We ran MS1 on a Bi-for-In substitution (Bi_In) in alpha′-Ag3In (1 out of 8) (remark: doubtful: it includes the strain energy of another functional's geometry) and found that its substitution energy is 0.69 eV.
We ran hybrid DFT (HSE06) on the (010) surface of PbCdOCl2 in P21/c (12.0 Å film) and found that its electron affinity is 3.28 eV.
When a neutral Ta-on-W antisite in Ta2V3W in R-3m (24-atom cell) is calculated with HISS+SOC, the density of states within about 0.4 eV of the Fermi level is 0.506 states/eV per atom.
When TiPdSi2 in P4/mmm is calculated with DFT (PBEsol), the elastic constant C33 is 234.3 GPa, the elastic constant C44 is 30.56 GPa and the Poisson's ratio (Hill average) is 0.430.
When an As-for-P substitution (As_P) (site 3 of 3) in InAl4P3Sb2 in Cm (1 out of 9) is calculated with hybrid DFT (HSE06) (remark: doubtful: it includes the strain energy of another functional's geometry), the substitution energy is 0.08 eV.
When a neutral missing Ni atom (v_Ni) in Ti2NiAl in I4/mmm (32-atom simulation cell, with respect to the elemental phases) is calculated with hybrid DFT (HSE06) (remark: doubtful: it includes the strain energy of another functional's geometry), the formation energy is 1.39 eV.
When the (001) surface of Ag2CuIn4 in C2/m (10.5 Å film) is calculated with MACE-MPA-0 (machine-learned potential), the surface energy is 0.55 J/m2.
We ran PET-OMat-S (machine-learned potential) on the (11-20) surface of Cd3Hg2Se5 in R3m (6.5 Å film) and found that its surface energy is 0.23 J/m2.
We ran hybrid DFT (HSE06) on KAuCl4 in P21/c and found that its volume is 30.7 Å³/atom. Experimentally, it has a volume of 27.61 Å³/atom (diffraction).
We ran vdW-DF2 on Zr substituting for Nb in NbAu2 in I4/mmm (1 in 9) (remark: doubtful: it includes the strain energy of another functional's geometry) and found that its substitution energy is -1.24 eV.
When neutral antisite Mg on the Cd sublattice (Mg_Cd) (site 1 of 3) in MgCd5Te6 in P2 (supercell of 24 atoms) is calculated with DSH, the calculated widest gap near the Fermi level is 2.249 eV and the calculated gap between filled and empty levels is 2.249 eV.
We ran rev-vdW-DF2 on a neutral missing Sr atom (v_Sr) (site 2 of 4) in Sr6IrRh in Amm2 (supercell of 24 atoms) and found that its density of states within about 0.4 eV of the Fermi level is 0.606 states/eV per atom.
We ran hybrid DFT (HSE06) on ScURe4 in P63mc and found that its density of states within about 0.4 eV of the Fermi level is 0.706 states/eV per atom, its spin polarisation near the Fermi level is 2.53 % and its largest spin moment on one atom is 1.716 μB.
We ran PBEsol+DMFT on NbVSe4 in C2/m and found that its largest lasting moment of a d shell in the paramagnet is 0.982 μB, its largest instantaneous moment of a d shell is 2.011 μB and its mass enhancement of the quasiparticles is 1.810.
We ran DFT (PBEsol) on As substituting for Bi in Cs2LiBi in Cmcm (1 in 8) and found that its calculated widest gap near the Fermi level is 0.614 eV and its calculated gap between filled and empty levels is 0.614 eV.
We ran hybrid DFT (HSE06) on Pt8PdAl2(001) in C2/m (film 11.9 angstroms in thickness) and found that its density of states within about 0.2 eV of the Fermi level is 0.561 states/eV per atom.
When a Sn-for-Sb substitution (Sn_Sb) (site 4 of 4) in Sb4Te3 in C2/m (1 out of 24) is calculated with rVV10, the substitution energy is -0.31 eV.
When Ti2Ge in P4/nmm is calculated with hybrid DFT (HSE06), the density of states within about 0.4 eV of the Fermi level is 0.658 states/eV per atom.
When the (10-10) surface of Au6GeBi2 in P-3m1 (10.1 Å film) is calculated with HSE12, the density of states within about 0.2 eV of the Fermi level is 0.261 states/eV per atom.
When AlSF in P3m1 is calculated with rVV10, the volume is 19.2 Å³/atom.
We ran DFT (r2SCAN) on Nb6IrAu in Pm-3 and found that its density of states within about 0.4 eV of the Fermi level is 0.870 states/eV per atom, its shear modulus (Hill average) is 91.18 GPa, its Young's modulus (Hill average) is 239.5 GPa, its elastic constant C11 is 400.5 GPa, its elastic constant C12 is 120.6 GPa and its elastic constant C44 is 67.99 GPa.
When a Sn-for-Sb substitution (Sn_Sb) in half-Heusler MgPdSb (5% Sn-doped) is calculated with hybrid DFT (HSE06), the density of states within about 0.4 eV of the Fermi level is 0.328 states/eV per atom.
When a neutral missing Sr atom (v_Sr) in Sr2LaRh4Sb3 in P-4m2 (30-atom simulation cell, with respect to the elemental phases) is calculated with DFT (r2SCAN), the formation energy is 2.76 eV.
When B2CS(110) in I-42d (film 7.3 angstroms in thickness) is calculated with r2SCAN+rVV10, the electron affinity is 4.28 eV.
We ran hybrid DFT (HSE06) on Ag2AlGaSe4 in Pc and found that its density is 5.207 g/cm³, its mean distance to the nearest neighbour is 2.464 Å, its lattice constant a is 6.793 Å, its lattice constant b is 6.996 Å, its lattice constant c is 10.82 Å and its β of the conventional cell is 128.8 °.
We ran DFT (r2SCAN) on an As-for-Te substitution (As_Te) (5-fold site) in CsRbTe3 in Cc (1 out of 18) and found that its net spin moment of the cell is 1 μB and its largest spin moment on one atom is 0.260 μB.
We ran DFT (LDA) on Ba2SrAg(010) in Pnma (film 11.1 angstroms in thickness) and found that its density of states within about 0.2 eV of the Fermi level is 1.431 states/eV per atom.
We ran DFT (PBEsol) on NbCu2Zn3 in P4/mmm and found that its density of states within about 0.2 eV of the Fermi level is 0.379 states/eV per atom, its shear modulus (Hill average) is 56.21 GPa, its Young's modulus (Hill average) is 149.5 GPa, its elastic constant C11 is 197.7 GPa, its elastic constant C12 is 114.3 GPa and its elastic constant C13 is 133.7 GPa.
We ran DFT (PBEsol) on Ca4Ag2Ga in R-3m and found that its elastic constant C33 is 57.22 GPa, its elastic constant C44 is 19.15 GPa, its Poisson's ratio (Hill average) is 0.264, its longitudinal speed of sound in a polycrystal is 3.878 km/s, its transverse speed of sound in a polycrystal is 2.196 km/s and its elastic Debye temperature is 242.2 K.
We ran DFT (r2SCAN) on MoWCoNi2Si4 in Cm and found that its density of states within about 0.4 eV of the Fermi level is 0.461 states/eV per atom, its shear modulus (Hill average) is 74.87 GPa, its Young's modulus (Hill average) is 199.1 GPa, its energy of mixing from W2CoNi2Si4 and Mo2CoNi2Si4 in the Imm2 structure is 0.621 meV/atom, its Poisson's ratio (Hill average) is 0.330 and its longitudinal speed of sound in a polycrystal is 6.247 km/s.
When MnFe3CoPd2Ni in C2/m is calculated with hybrid DFT (HSE06) (remark: doubtful: it includes the strain energy of another functional's geometry), the formation energy is -0.20 eV/atom.
When YAlSi in P31m is calculated with r2SCAN+rVV10, the density of states within about 0.4 eV of the Fermi level is 0.374 states/eV per atom.